According to r2SCAN, Pa3Ge7Si2 (P4/mmm) has a V/N of 18.8 Å^3/atom.

At the r2SCAN+rVV10 level, Sn$_{2}$B$_{2}$O$_{3}$Te$_{2}$ (P3) shows a V/N of 22.1 Å^3/atom.

According to r2SCAN+U, NiCoFe$_{4}$O$_{8}$ (nickel cobalt iron oxide) (R3m) has a V/N of 10.7 Å^3/atom.

According to HSE06, Sr$_{3}$NiRu$_{2}$O$_{9}$ (strontium nickel ruthenium oxide) (P-3c1) has a V/N of 12.0 Å^3/atom.

At the PBE level, intermetallic Rh$_{2}$Pt$_{3}$In$_{6}$ (P4/mmm) shows a V/N of 19.0 Å^3/atom.

At the r2SCAN level, intermetallic GdPd$_{5}$In$_{4}$ (P4/m) shows a V/N of 18.3 Å^3/atom.

According to r2SCAN+rVV10, RbAuBr$_{4}$ (rubidium gold bromide) (C2/c) has a V/N of 32.6 Å^3/atom. As measured, RbAuBr4 (P21/c) has a volume of 33.87 Å³/atom (diffraction).

According to r2SCAN, Hf$_{3}$Ti$_{2}$Si$_{3}$ (hafnium titanium silicide) (P6$_{3}$/mcm) has a V/N of 16.9 Å^3/atom.